DFT results

| Formula | Symmetry | System | Theory | Result | experiment |
|---|---|---|---|---|---|
| AuSbAs | No. 198 | on the lattice of AuBiAs | PET-OMAD-S (machine-learned potential) | bulk modulus B 69 GPa | - |
| ordered ScAs0.125P0.375Sb0.5 | No. 139 | - | r²SCAN | formation energy -1.30 eV/atom | - |
| Zn5CdGeO8 | Immm | - | GGA-PBEsol | volume per atom 10.8 Å3/atom | - |
| NbMo5W3 | No. 44 | - | LAK | density of states N(E) averaged over approximately E_F ± 0.2 eV 0.415 states/eV per atom | - |
| SmRhP | I41md | - | PET-OMat-S (machine-learned potential) | volume per atom 19.5 Å3/atom | - |
| HfNb2MoC4 | No. 12 | +1.5% uniaxial strain along [001] | MS-PBEl | volume per atom 11.3 Å3/atom | - |
| Nb2Mo3Se10 | No. 8 | -3.6% biaxial strain in the (001) plane | r²SCAN+D3(BJ) | distance from Nb to its farthest first-shell neighbor 2.616 Å; strain perpendicular to the (001) plane 1.225 % | - |
| Li5CuO2Te | P4/mmm | - | GGA-PBEsol | Voigt–Reuss–Hill shear modulus 21.80 GPa; Hill-averaged Young's modulus 56.84 GPa; c11 85.05 GPa; c12 18.78 GPa; c13 37.56 GPa | - |
| CsCl-type RuAl | - | +1.6% biaxial strain in the (110) plane | MACE-MPA-0 (machine-learned potential) | energy relative to the unstrained structure 7.900 meV per atom; average of the two in-plane principal stresses (tension taken as positive) 5.563 GPa | - |
| Ta3WS6 | No. 146 | +1.6% uniaxial strain along [11-20] | GGA-PBEsol | density of states N(E) averaged over approximately E_F ± 0.2 eV 0.525 states/eV per atom; energy relative to the unstrained structure 1.097 meV per atom; applied uniaxial stress (σ > 0 for tension) 1.217 GPa | - |
| LiScBi2O6 | R3 | - | SevenNet-0 (machine-learned potential) | volume per atom 14.0 Å3/atom | - |
| CsScH2P2O8 | No. 14 | +3% uniaxial strain along [100] | r²SCAN | distance from P to its farthest first-shell neighbor 1.607 Å; avg. transverse strain ε_T -0.821 % | - |
| 1T-VTe2 | - | +1% uniaxial strain along [0001] | HSEsol | theoretical band-gap energy 0.00 eV | - |
| Pd5AuSn3 | No. 193 | at 2.5 GPa | GGA-PBEsol | volume per atom 16.5 Å3/atom | - |
| brookite TiO2 | Pbca | - | B3LYP | theoretical minimum direct energy gap 4.134 eV | band gap 3.2 eV (brookite, direct) |
| Nb8V | I4/mmm | -0.8% uniaxial strain along [001] | r²SCAN | volume per atom 17.5 Å3/atom | - |
| C4H4O2 | P21 | at 2 GPa | HSE06+D3 | distance from O to its farthest first-shell neighbor 1.229 Å; volumetric strain -12.17 % | - |
| Cs2PdO2 | No. 71 | - | r²SCAN | a 3.328 Å; b lattice parameter 6.371 Å; c lattice constant 9.652 Å; density 6.560 g/cm³; average nearest-neighbor distance ⟨d_NN⟩ 2.490 Å | - |
| Cs2KVF6 | No. 225 | - | MACE-MPA-0 (machine-learned potential) | volume per atom 20.3 Å3/atom | volume 18.51 Å³/atom (diffraction) |
| Mg6SSe4Te | No. 156 | - | MACE-MPA-0 (machine-learned potential) | formation energy -1.21 eV/atom | - |
| YHfPt6 | No. 65 | Cmmm order | r²SCAN | formation energy -1.13 eV/atom | - |
| C20H14MnS10 | No. 2 | - | r²SCAN+rVV10 | volume per atom 13.0 Å3/atom | - |
| Zr4NiPt3Ge4 | Pm | +3% uniaxial strain along [010] | r²SCAN | volume per atom 16.9 Å3/atom | - |
| MoGaF6 | No. 225 | - | HSE | theoretical band-gap energy 3.47 eV | - |